First-principles data

CaY2S2F4 in I4mm by optB86b-vdW → average volume per atom 16 Å^3/atom
scandium oxybromide in Pmmn by r2SCAN meta-GGA → average volume per atom 21 Å^3/atom [experiment: volume = 20.36 Å³/atom (293 K, diffraction)]
mercurous chloride in I4/mmm by r2SCAN+rVV10 → average volume per atom 27 Å^3/atom [experiment: volume = 27.35 Å³/atom (diffraction)]
NaBaCoH6 in F-43m by r2SCAN meta-GGA → average volume per atom 12 Å^3/atom
NaHg in Fd-3m by r2SCAN meta-GGA → average volume per atom 24 Å^3/atom [experiment: NaHg (Cmcm): volume = 25.26 Å³/atom (diffraction)]
OsSbTe in P21/c by r2SCAN meta-GGA → average volume per atom 22 Å^3/atom
ScGaP2S6 in R3 by r2SCAN+rVV10 → average volume per atom 25 Å^3/atom
La2BiN in P4/nmm by r2SCAN+rVV10 → average volume per atom 27 Å^3/atom
SrPr2Sc2O7 in I4/mmm by r2SCAN meta-GGA → average volume per atom 14 Å^3/atom
Si3P2 in Imma by r2SCAN meta-GGA → average volume per atom 23 Å^3/atom
BaPbF4 in P4/mmm by HSE06 hybrid DFT → average volume per atom 19 Å^3/atom
ScMgCuAsP in P3m1 by r2SCAN meta-GGA → average volume per atom 18 Å^3/atom
Ga2Se5 in P-1 by r2SCAN+D4 → average volume per atom 26 Å^3/atom
ZrSi2 in Cmcm by r2SCAN meta-GGA → average volume per atom 17 Å^3/atom [experiment: volume = 16.79 Å³/atom (diffraction)]
Zn2AsPSe6 in R3 by r2SCAN+rVV10 → average volume per atom 23 Å^3/atom
RhPo2 in Pa-3 by r2SCAN meta-GGA → average volume per atom 26 Å^3/atom
rock-salt tin selenide by r2SCAN meta-GGA → average volume per atom 27 Å^3/atom [experiment: volume = 27.27 Å³/atom (diffraction)]
AcTeSe in P4/nmm by r2SCAN meta-GGA → average volume per atom 31 Å^3/atom
BaAuSb in P63/mmc by optB86b-vdW → average volume per atom 31 Å^3/atom [experiment: volume = 30.26 Å³/atom (293 K, diffraction)]
Cs2LiInF6 in Fm-3m by r2SCAN meta-GGA → average volume per atom 16 Å^3/atom
LiNiSb in R-3m by r2SCAN meta-GGA → average volume per atom 17 Å^3/atom
lithium tetrafluoroaluminate in Cmmm by r2SCAN+rVV10 → average volume per atom 10 Å^3/atom
InSn in R-3m by r2SCAN meta-GGA → average volume per atom 27 Å^3/atom
BaB3O5(OH) in P21 by r2SCAN meta-GGA → average volume per atom 12 Å^3/atom